ordered Ge0.25Si0.75 (R3m), C_{Ge} (site 2 of 4), 1 of 12 replaced; DFT (PBEsol); length of lattice vector a 3.852 Å; lattice constant c 75.42 Å; mean dopant–neighbour distance over the 4 closest atoms 1.999 Å; relative change in mean atomic volume -2.788 %
HfTi2N3 (I4/mmm); DFT (PBEsol); length of lattice vector a 3.058 Å; lattice constant c 12.99 Å; crystallographic density Dx 8.649 g/cc; average distance from each atom to its closest neighbor 2.089 Å; minimum interatomic distance 2.052 Å
B3N2P (Cm); DFT (PBE); length of lattice vector a 13.90 Å; lattice constant b 2.678 Å; lattice constant c 3.368 Å; crystallographic density Dx 2.477 g/cc; average distance from each atom to its closest neighbor 1.507 Å; conventional unit cell angle β 102.1 degrees
beta-ZrSi (Cmcm); DFT (PBE); length of lattice vector a 3.777 Å; lattice constant b 9.963 Å; lattice constant c 3.767 Å; crystallographic density Dx 5.591 g/cc; average distance from each atom to its closest neighbor 2.600 Å; minimum interatomic distance 2.451 Å [measured: a = 3.764, b = 9.917, c = 3.748 Å (diffraction, on the paper's own axes); ZrSi (Pnma): density = 5.6 g/cm³]
Ge2Si (F222), As_{Ge} (next to 4 Si), 25% arsenic-substituted, -1% equibiaxial strain in (110) ∥ cubic {100}; DFT (PBEsol); length of lattice vector a 5.551 Å; lattice constant b 5.763 Å; lattice constant c 16.58 Å; mean dopant–neighbour distance over the 4 closest atoms 2.419 Å; relative change in mean atomic volume 2.004 %
TiMoS4 (P-6m2), vanadium at the molybdenum position, 1 of 4 replaced; PBE+D3(BJ); length of lattice vector a 3.226 Å; lattice constant c 11.71 Å; mean dopant–neighbour distance over the 6 closest atoms 2.363 Å; relative change in mean atomic volume -0.854 %
TaSnS2Se2 (P2/m); PBE+D3(BJ); length of lattice vector a 5.787 Å; lattice constant b 3.550 Å; lattice constant c 6.665 Å; crystallographic density Dx 6.328 g/cc; average distance from each atom to its closest neighbor 2.553 Å; conventional unit cell angle β 90.85 degrees
Ga2NP (P3m1), S_{P}, doped with 25% sulfur and biaxially strained by -4.5% in the (0001) plane; DFT (PBE); length of lattice vector a 3.392 Å; lattice constant c 6.089 Å; mean dopant–neighbour distance over the 4 closest atoms 2.356 Å; relative change in mean atomic volume 0.951 %